formula, symmetry, expt., functional, remark, B/G, longitudinal elastic wave velocity (vl) [km/s], sound velocity vT (shear mode) [km/s], mean sound velocity vm [km/s], Debye characteristic temperature [K], amorphous limit of the lattice thermal conductivity [W/m-K]
BiLa2SbSc2, I4mm, -, r2SCAN+rVV10, "metallic, and in good metals electrons carry most of the heat", 1.89, 4.01, 2.23, 2.49, 240, 0.50
ErI3O9, P21/c, -, r²SCAN, -, 0.99, 3.01, 1.97, 2.16, 260, 0.63
Ge8Te7Se, R3m, -, r2SCAN+rVV10, -, 1.33, 3.49, 2.14, 2.36, 235, 0.48
Ga2SeTe2, Cc, -, r2SCAN+rVV10, -, 1.55, 3.40, 2.00, 2.22, 216, 0.44
AsSeTh, P4/nmm, "Debye temperature 254 K (calorimetric, relaxation calorimetry)", r²SCAN, "metallic, and in good metals electrons carry most of the heat", 2.06, 4.14, 2.24, 2.50, 257, 0.57
Mg2MnO8P2, P21/c, -, r2SCAN+U, -, 1.95, 6.57, 3.62, 4.04, 515, 1.4
La3Ni4O2P4, I4/mmm, -, r²SCAN, "metallic, and in good metals electrons carry most of the heat", 2.04, 5.24, 2.85, 3.18, 374, 0.95
CuC6O6S2F4·6H2O, P-1, -, r2SCAN+rVV10, -, 2.45, 3.60, 1.85, 2.07, 289, 0.89
SrCaPdAl, R3m, -, r2SCAN+rVV10, "metallic, and in good metals electrons carry most of the heat", 3.81, 3.29, 1.45, 1.64, 154, 0.35
FeO6SbTi, P42nm, -, r2SCAN+U, -, 1.99, 8.12, 4.46, 4.97, 667, 1.9
AgNbO3, Pm-3m, -, r²SCAN, -, 2.30, 7.11, 3.73, 4.17, 536, 1.5
Al2NiY6, P-62m, -, r²SCAN, "metallic, and in good metals electrons carry most of the heat", 1.86, 4.67, 2.61, 2.91, 290, 0.62